First-principles data

Q: What does PET-OMat-S (machine-learned potential) give for manganese monogermanide (MnGe) in P6/mmm, hexagonal?
A: The volume per atom is 15.0 Å^3/atom.

Task: estimate the MACE-MPA-0 (machine-learned potential) result for Ta<sub>5</sub>NbS<sub>8</sub> in Pm, monoclinic (pressure: 4.5 GPa).
Answer: volume per atom 18.5 Å^3/atom

Q: What does PET-OMat-S+D3(BJ) (machine-learned potential) give for In3GaS4 in Cm (+1% biaxial strain in the (100) plane)?
A: The volume per atom is 25.4 Å^3/atom.

Q: What does DFT (r2SCAN) give for Mo2CdC in R3m?
A: The volume per atom is 14.5 Å^3/atom.

Q: What does DFT-PBEsol give for Au2Pd2SnBi in Cmcm?
A: The volume per atom is 19.5 Å^3/atom.

Q: What does PET-OMat-S (machine-learned potential) give for CdZnTe2 in R3m (-2% biaxial strain in the (0001) plane)?
A: The volume per atom is 32.0 Å^3/atom.

Q: What does DFT-PBEsol give for CsGdO2 in P63/mmc (+3% biaxial strain in the (0001) plane)?
A: The volume per atom is 19.4 Å^3/atom.

Task: estimate the hybrid DFT (HSE06) result for Ba2UP2O10 in C2/m (biaxially strained by +0.75% in the (100) plane).
Answer: volume per atom 16.1 Å^3/atom
As measured, unstrained Ba2UP2O10 (C2/m) has a volume of 15.35 Å³/atom (293 K, diffraction).

Task: estimate the DFT-PBEsol result for LaInOSe<sub>2</sub> in Aem2, orthorhombic.
Answer: volume per atom 22.4 Å^3/atom

Q: What does vdW-DF2 give for Sr4CrFeO6 in C2/m (-1.6% uniaxial strain along [001]) (remark: doubtful)?
A: The volume per atom is 15.5 Å^3/atom.

Q: What does PET-OMat-S (machine-learned potential) give for Ga<sub>2</sub>Al<sub>2</sub>NSb<sub>3</sub> in P3m1, trigonal?
A: The volume per atom is 24.9 Å^3/atom.

Task: estimate the DFT-PBEsol result for Au<sub>6</sub>Al in R-3, rhombohedral (pressure: 5 GPa).
Answer: volume per atom 16.6 Å^3/atom

Task: estimate the SevenNet-0 (machine-learned potential) result for Ti<sub>7</sub>Te in Fm-3m, cubic (pressure: 3 GPa).
Answer: volume per atom 17.3 Å^3/atom

Q: What does DFT-PBEsol give for MnRhCoSi in F-43m, cubic?
A: The volume per atom is 11.9 Å^3/atom.

Q: What does DFT (r2SCAN) give for SrRuFeO6 in P-31c (-3% biaxial strain in the (0001) plane)?
A: The volume per atom is 12.7 Å^3/atom.

Task: estimate the SevenNet-l3i5 (machine-learned potential) result for Gd2AgPtAl8Ge4 in #12.
Answer: volume per atom 20.1 Å^3/atom

Q: What does hybrid DFT (HSE06) give for cadmium metatantalate (CdTa<sub>2</sub>O<sub>6</sub>) in P4<sub>2</sub>/mnm, tetragonal?
A: The volume per atom is 12.4 Å^3/atom.

Task: estimate the r2SCAN+rVV10 result for ZnLa<sub>2</sub>MnO<sub>6</sub> in R-3, rhombohedral.
Answer: volume per atom 11.7 Å^3/atom

Task: estimate the MACE-MPA-0 (machine-learned potential) result for W4GaGeC2 in P-6m2.
Answer: volume per atom 13.0 Å^3/atom

Task: estimate the CHGNet 0.3.0 (machine-learned potential) result for MnPd<sub>4</sub>Pt in C2/m, monoclinic ((001) plane strained biaxially by +3%).
Answer: volume per atom 15.6 Å^3/atom

Task: estimate the DFT-PBEsol result for Cd<sub>2</sub>SnGeAs<sub>2</sub>Sb<sub>2</sub> in P1, triclinic.
Answer: volume per atom 29.2 Å^3/atom

Q: What does SevenNet-l3i5 (machine-learned potential) give for AgPt7 in R-3m?
A: The volume per atom is 15.9 Å^3/atom.

Q: What does MS0 give for Ti<sub>3</sub>Nb<sub>3</sub>Pd<sub>2</sub> in R32, rhombohedral?
A: The volume per atom is 16.5 Å^3/atom.

Q: What does PET-MAD-S 1.6 (machine-learned potential) give for gamma-Ti3O5 in C2/c (-1.2% uniaxial strain along [100])?
A: The volume per atom is 10.5 Å^3/atom.
In the lab, unstrained Ti3O5 (C2/c) shows a volume of 10.68 Å³/atom (300 K, diffraction).